Computed values

In experiments on KInTe2 (I4/mcm), the volume is 33.78 Å³/atom (296 K, diffraction). According to r2SCAN+rVV10, KInTe2 in I4/mcm has a cell volume per atom of 33.9 Å³/atom.
According to DFT (r2SCAN), skutterudite Ge$_3$Ir$_2$Se$_3$ has a cell volume per atom of 19.9 Å³/atom.
According to DFT (r2SCAN), Rh$_6$Tb$_2$Si in Fm$\bar{3}$m, no. 225 has a cell volume per atom of 16.4 Å³/atom.
At the r2SCAN+U level, Cu6Mn9O20 in C2/m shows a cell volume per atom of 10.4 Å³/atom.
When WFeO4 (P2/c) is measured, the volume is 11.13 Å³/atom (diffraction). According to r2SCAN+U, wolframite-type WFeO$_4$ has a cell volume per atom of 11.3 Å³/atom.
At the DFT (r2SCAN) level, Mn$_3$TaHf$_2$ in P$\bar{3}$m1, no. 164 shows a cell volume per atom of 15.1 Å³/atom.
According to DFT (r2SCAN), BaPd2In3 in Cmcm has a cell volume per atom of 24.2 Å³/atom.
According to DFT (r2SCAN), Nd2PdGe3 in Pmm2 has a cell volume per atom of 22.1 Å³/atom.
According to DFT (r2SCAN), ordered Ta$_{0.5}$Nb$_{0.5}$O$_2$ in C2/m, no. 12 has a cell volume per atom of 13.6 Å³/atom.
At the HSE06+D3 level, BeZn$_3$S$_4$ in I$\bar{4}$2m, no. 121 shows a cell volume per atom of 17.7 Å³/atom.
When Ba2ZnO3 (C2/c) is measured, the volume is 17.36 Å³/atom (diffraction). At the hybrid DFT (HSE06) level, Ba2ZnO3 in C2/c shows a cell volume per atom of 17.4 Å³/atom.
According to DFT (r2SCAN), Ba2Pd in Pnma has a cell volume per atom of 38.0 Å³/atom.
According to DFT (r2SCAN), V$_2$TaC in P4/nmm, no. 129 has a cell volume per atom of 12.6 Å³/atom.
In experiments on Sc3RuC4 (Immm), the volume is 11.51 Å³/atom (293 K, diffraction). According to DFT (r2SCAN), Sc3RuC4 in Immm has a cell volume per atom of 11.5 Å³/atom.
At the optB86b-vdW level, Ge$_3$TeSe$_2$ in P3m1, no. 156 shows a cell volume per atom of 24.3 Å³/atom.
According to r2SCAN+rVV10, joséite-A (Bi$_4$TeS$_2$) has a cell volume per atom of 30.3 Å³/atom.